PBEsol predicts that a neutral Si vacancy in V5Ga2Si in Fmmm (32-atom cell) has a density of states within about 0.4 eV of the Fermi level of 0.726 states/eV per atom. PBEsol+SOC gives MgLa2FeS6 in R-3 a net magnetic moment of 0.2 μB per atom. HSE06 predicts that a Pt-on-Pd substitution (next to 2 Pd, 6 Ru and 4 Ta) in Ta2Ru3Pd3 in Pmmm (1 out of 12) has a substitution energy of -0.8 eV. HSE06 predicts that BaPd2P4 in I4/mmm has a density of states within about 0.2 eV of the Fermi level of 0.194 states/eV per atom. PBEsol gives a neutral Nb monovacancy in Sr3HfNb2O9 in P4/mmm (30-atom supercell, elemental reference states) a formation energy of 6.0 eV. PBEsol predicts that a neutral Pd monovacancy (site 3 of 4) in Pd5Bi2 in P-1 (28-atom host supercell) has a density of states within about 0.4 eV of the Fermi level of 0.494 states/eV per atom. r2SCAN+SOC predicts that NbPt4Pd2 in C2/m has a formation energy of -0.4 eV per atom. LDA predicts that Re substituting for Nb (12-fold site) in Nb5Te4 in I4/m (1 in 25) (remark: doubtful: it includes the strain energy of another functional's geometry) has a substitution energy of 2.0 eV. PBEsol predicts that CsLiHgSe2 in I-4m2 has a lattice constant a of 4.359 Å, a lattice constant c of 14.52 Å, a density of 5.999 g/cm³, a mean distance to the nearest neighbour of 2.888 Å and a mean distance from Hg to its 4 nearest neighbours of 2.681 Å. r²SCAN gives Si substituting for As (site 4 of 5) in GaAl6P2As5 in Imm2 (1 in 10) a lattice constant a of 3.951 Å, a lattice constant b of 3.950 Å, a lattice constant c of 39.86 Å, a mean distance from the doped site to its 4 nearest neighbours of 2.458 Å and a change in volume per atom of 0.242 %. sX-LDA predicts that a 2D slab of TeS2 (tellurium disulfide) in C2 (4 monolayers) has a theoretical smallest direct gap of 2.175 eV. LDA gives a (11-20) slab of Ba2N (dibarium nitride) in R-3m (3.9 Å thick film) (remark: doubtful: it includes the strain energy of another functional's geometry) a surface energy of 0.3 J/m². PBEsol predicts that TlIn2N3O6 in C2 has a volume of 15 Å³ per atom. SG4 predicts that As substituting for Te in PtTe in R-3m (1 in 14) has a density of states within about 0.4 eV of the Fermi level of 0.455 states/eV per atom. LDA predicts that an Al-on-Si substitution (site 2 of 4) in ordered Sn0.4Ge0.2Si0.4 in P1 (1 out of 12) has a theoretical gap between filled and empty levels of 0.000 eV. PBEsol gives UNCl in P4/nmm a volume of 17 Å³ per atom. Experiment gives it a volume of 17.97 Å³/atom (diffraction).